- ordered Sn0.5Ge0.5Bi2Se4 [C2/m]: GFN1-xTB (tight binding) Hill-averaged shear modulus GH 20.17 GPa, Hill Young's modulus EH 53.84 GPa, isotropic Poisson ratio (VRH) 0.334
- CsHfBr3 [P63/mmc]: SevenNet-l3i5 (machine-learned potential) Hill-averaged shear modulus GH 5.27 GPa, Hill Young's modulus EH 13.23 GPa, elastic constant C11 8.64 GPa, elastic constant C12 4.46 GPa, elastic constant C13 4.17 GPa, elastic constant C33 61.12 GPa
- InBNAs [R3m]: PET-MAD-S 1.6 (machine-learned potential) Hill-averaged shear modulus GH 57.65 GPa, Hill Young's modulus EH 148.8 GPa, elastic constant C11 221.5 GPa, elastic constant C12 62.39 GPa, elastic constant C13 53.99 GPa, elastic constant C33 285.3 GPa
- HfO2 [P42/nmc]: SevenNet-l3i5 (machine-learned potential) Hill-averaged shear modulus GH 49.20 GPa, Hill Young's modulus EH 134.9 GPa, elastic constant C11 355.0 GPa, elastic constant C12 228.6 GPa, elastic constant C13 53.39 GPa, elastic constant C33 264.3 GPa; vs experimental value: HfO2 (P21/c): shear modulus 109.2 GPa (powder, sonic resonance at room temperature); HfO2 (monoclinic, P21/c): Young's modulus 240 GPa (298 K)
- K4PbP2 [R-3m]: SevenNet-l3i5 (machine-learned potential) Hill-averaged shear modulus GH 6.56 GPa, Hill Young's modulus EH 16.80 GPa, elastic constant C11 24.16 GPa, elastic constant C12 9.65 GPa, elastic constant C13 7.18 GPa, elastic constant C33 19.43 GPa
- GeSb2O6 [P-31m]: MACE-MPA-0 (machine-learned potential) Hill-averaged shear modulus GH 43.79 GPa, Hill Young's modulus EH 112.4 GPa, elastic constant C11 210.0 GPa, elastic constant C12 93.25 GPa, elastic constant C13 43.56 GPa, elastic constant C33 90.29 GPa
- Fe2Co5Pt3 [P3m1]: EAM (force field) Hill-averaged shear modulus GH 55.24 GPa, Hill Young's modulus EH 151.1 GPa, elastic constant C11 255.9 GPa, elastic constant C12 170.7 GPa, elastic constant C13 139.0 GPa, elastic constant C33 302.0 GPa
- LaScIr4 [F-43m]: PET-OMat-S (machine-learned potential) Hill-averaged shear modulus GH 60.14 GPa, Hill Young's modulus EH 163.0 GPa, elastic constant C11 248.6 GPa, elastic constant C12 157.2 GPa, elastic constant C44 72.26 GPa
- ordered CdS0.25Te0.75 [Pmm2]: r2SCAN meta-GGA Hill-averaged shear modulus GH 14.88 GPa, Hill Young's modulus EH 40.16 GPa, isotropic Poisson ratio (VRH) 0.349, polycrystalline P-wave velocity 3.410 km s⁻¹, transverse wave speed cT in a polycrystalline solid 1.643 km s⁻¹
- PtCuAl [F-43m]: EAM (force field) Hill-averaged shear modulus GH 5.83 GPa, Hill Young's modulus EH 17.25 GPa, elastic constant C11 159.0 GPa, elastic constant C12 128.2 GPa, elastic constant C44 2.62 GPa
- ordered CoGe0.125Si0.875 [R3]: GFN1-xTB (tight binding) Hill-averaged shear modulus GH 74.17 GPa, Hill Young's modulus EH 197.0 GPa, elastic constant C11 288.5 GPa, elastic constant C12 138.5 GPa, elastic constant C13 148.3 GPa, elastic constant C33 269.9 GPa
- PdNiGeSi [P4mm]: SevenNet-0 (machine-learned potential) Hill-averaged shear modulus GH 18.73 GPa, Hill Young's modulus EH 53.93 GPa, elastic constant C11 150.5 GPa, elastic constant C12 144.9 GPa, elastic constant C13 121.5 GPa, elastic constant C33 312.1 GPa
- zinc-blende GeC [F-43m]: PBEsol+D3 Hill-averaged shear modulus GH 152.4 GPa, Hill Young's modulus EH 362.7 GPa, elastic constant C11 336.5 GPa, elastic constant C12 123.8 GPa, elastic constant C44 194.1 GPa
- ordered Ba0.5Sr0.5Al4 [Cmmm]: DFT (PBEsol) (remark: doubtful) Hill-averaged shear modulus GH 44.94 GPa, Hill Young's modulus EH 105.9 GPa, isotropic Poisson ratio (VRH) 0.179, polycrystalline P-wave velocity 5.917 km s⁻¹, transverse wave speed cT in a polycrystalline solid 3.701 km s⁻¹, Debye temperature from elastic wave velocities 431.1 K
- wurtzite GaP [P63mc]: GFN1-xTB (tight binding) Hill-averaged shear modulus GH 39.29 GPa, Hill Young's modulus EH 99.09 GPa, elastic constant C11 126.0 GPa, elastic constant C12 46.16 GPa, elastic constant C13 32.71 GPa, elastic constant C33 146.6 GPa; vs experimental value: GaP (F-43m): shear modulus 56.5 GPa, Young's modulus 139 GPa (polycrystal, 298 K)
- Sc4Y3N7 [Cm]: PET-OMat-S (machine-learned potential) Hill-averaged shear modulus GH 129.3 GPa, Hill Young's modulus EH 309.6 GPa
- ordered Cd0.125Hg0.125Zn0.75S [P3m1]: PET-OMAD-S (machine-learned potential) Hill-averaged shear modulus GH 27.26 GPa, Hill Young's modulus EH 72.38 GPa, elastic constant C11 105.3 GPa, elastic constant C12 53.17 GPa, elastic constant C13 44.70 GPa, elastic constant C33 136.8 GPa
- Sn3ZnO4 [Pm-3m]: SevenNet-l3i5 (machine-learned potential) Hill-averaged shear modulus GH 22.16 GPa, Hill Young's modulus EH 63.05 GPa, elastic constant C11 174.0 GPa, elastic constant C12 117.4 GPa, elastic constant C44 18.78 GPa
- SiGe [P-6m2]: r2SCAN meta-GGA Hill-averaged shear modulus GH 63.04 GPa, Hill Young's modulus EH 151.3 GPa, elastic constant C11 179.2 GPa, elastic constant C12 43.53 GPa, elastic constant C13 26.77 GPa
- HgTe [F-43m]: CHGNet 0.3.0 (machine-learned potential) Hill-averaged shear modulus GH 0.43 GPa, Hill Young's modulus EH 1.29 GPa, elastic constant C11 25.75 GPa, elastic constant C12 24.86 GPa, elastic constant C44 0.43 GPa, isotropic Poisson ratio (VRH) 0.491; vs experimental value: shear modulus 14.6 GPa (290 K, Hill average from single-crystal stiffnesses), Young's modulus 39.4 GPa (290 K, Hill average from single-crystal stiffnesses), C11 54.1 GPa (300 K), C12 36.6 GPa (cubic), C44 20.4 GPa (single crystal, 290 K), Poisson's ratio 0.344 (isotropic average of measured elastic constants)
- fluorite CdF2 [Fm-3m]: SevenNet-0 (machine-learned potential) Hill-averaged shear modulus GH 19.45 GPa, Hill Young's modulus EH 54.36 GPa, elastic constant C11 146.6 GPa, elastic constant C12 58.94 GPa, elastic constant C44 10.50 GPa, isotropic Poisson ratio (VRH) 0.397; vs experimental value: shear modulus 33.01 GPa (fluorite, 295 K, Hill average of single-crystal constants, ultrasonic pulse), C11 182.7 GPa, C12 66.2 GPa (fluorite, single crystal, 295 K), C44 22 GPa (fluorite, single crystal, 295 K), Poisson's ratio 0.36 (fluorite, 295 K, Hill average of single-crystal constants, ultrasonic pulse)
- CoAuCu2Zn4 [Pmmm]: SevenNet-l3i5 (machine-learned potential) Hill-averaged shear modulus GH 28.57 GPa, Hill Young's modulus EH 79.82 GPa
- magnesium cobaltite [Pmmn]: r2SCAN meta-GGA Hill-averaged shear modulus GH 55.68 GPa, Hill Young's modulus EH 151.1 GPa, isotropic Poisson ratio (VRH) 0.357, polycrystalline P-wave velocity 6.966 km s⁻¹, transverse wave speed cT in a polycrystalline solid 3.284 km s⁻¹
- IrSbTe [Pca21]: PET-OMat-S+D3(BJ) (machine-learned potential) Hill-averaged shear modulus GH 83.85 GPa, Hill Young's modulus EH 209.3 GPa